Simulation summary

CuGaSiSe4 [I-4]
functional: OFR2
hole mass (harmonic mean over directions): 0.408 m_e

Cu2ZnCdV2O8 [C2/m], +4.5% biaxial strain in the (001) plane, other dimensions held
functional: PBEsol
lowest optical phonon at the zone centre (negative if imaginary): -39.73 cm⁻¹

Cu2Al2SeTe3 [C2]
functional: PBEsol
electron effective mass: 0.12 electron masses

SrAg2Au2 [I4/mmm]
functional: WC
lowest optical phonon at the zone centre (negative if imaginary): 69.39 cm⁻¹

GaAlN2 [R-3m]
functional: r²SCAN
calculated band gap: 3.0 eV

ZrVO4 [Pc]
functional: HSE06
magnetic moment: 0.2 μB per atom

ZnV2O6 [Amm2]
functional: HSE06
volume: 15 Å³ per atom
expt.: ZnV2O6 (C2): volume 11.07 Å³/atom (diffraction)

Pt4Si5Ge3 [P-43m]
functional: PBEsol
density of states within about 0.4 eV of the Fermi level: 0.346 states/eV per atom
highest zone-centre vibration of the computed cell: 358.9 cm⁻¹
energy of mixing from PtSi2 and PtGe2 in the Fm-3m structure: 22.67 meV/atom

Al3PAs2 [P3m1], +2% uniaxial deformation along [1-100]
functional: r²SCAN
lowest optical phonon at the zone centre (negative if imaginary): 72.63 cm⁻¹
mean lattice thermal conductivity at 300 K: 58.29 W/(m K)
lattice thermal conductivity across the c axis at 300 K: 65.30 W/(m K)
lattice thermal conductivity along the c axis at 300 K: 44.27 W/(m K)
mean lattice thermal conductivity at 300 K with a single isotope of each element: 58.29 W/(m K)

In3GaBi4 [P-43m]
functional: BEEF-vdW
calculated band gap: 0.0 eV

Ti2Zn3Ga [Pmm2]
functional: r2SCAN+SOC
remark: doubtful: it includes the strain energy of another functional's geometry
formation energy: -0.3 eV per atom

BaMg2AgAu [I4mm]
functional: PBEsol
volume: 25 Å³ per atom

AlZn3 [R-3m], +3% biaxial (0001) strain at constant perpendicular cell length
functional: PET-OMat-S (machine-learned potential)
lowest optical phonon at the zone centre (negative if imaginary): 74.35 cm⁻¹

RuCoAl [Cmcm], (001) in-plane biaxial strain of +1.6%
functional: r²SCAN
longest distance from Co to its first shell of neighbours: 2.999 Å
strain normal to the (001) plane: -0.925 %

Y2C3N6 [C2/m], (001) in-plane biaxial strain of -4.5%
functional: PBEsol
remark: without LO-TO splitting
highest zone-center phonon: 2112 cm⁻¹

Hg3CdS4 [P-43m]
functional: PET-OMAD-S (machine-learned potential)
formation energy: -0.3 eV per atom

K2LiOCl [P4/mmm]
functional: r²SCAN
remark: doubtful
hole mass (harmonic mean over directions): 2.074 m_e

ZnAl2Se4 (zinc aluminum selenide) [I-42m], (110) in-plane biaxial strain of +1%
functional: HSE06
strain normal to the (110) plane: -0.338 %

Sr2Sn [Fm-3m], 8 GPa
functional: HSE06
calculated band gap: 0.6 eV

Sn2PbSi5 [Cmm2]
functional: GFN1-xTB (tight binding)
shear modulus (Hill average): 20.99 GPa
Young's modulus (Hill average): 57.18 GPa
Poisson's ratio (Hill average): 0.362
longitudinal speed of sound in a polycrystal: 4.531 km/s
transverse speed of sound in a polycrystal: 2.105 km/s
elastic Debye temperature: 239.4 K

VNbCN [P4/nmm]
functional: HISS+SOC
density of states within about 0.2 eV of the Fermi level: 0.419 states/eV per atom

ZnBiAsSe [R3m]
functional: optB88-vdW
remark: doubtful: the gap is so narrow that the bands may be inverted
electron effective mass: 0.43 electron masses

HgScAu2Si2 [P-6m2], (0001) in-plane biaxial strain of +4.5%
functional: PET-OMAD-S (machine-learned potential)
lowest optical phonon at the zone centre (negative if imaginary): 52.57 cm⁻¹

TaNb3C2N2 [P3m1]
functional: r²SCAN
formation energy: -0.8 eV per atom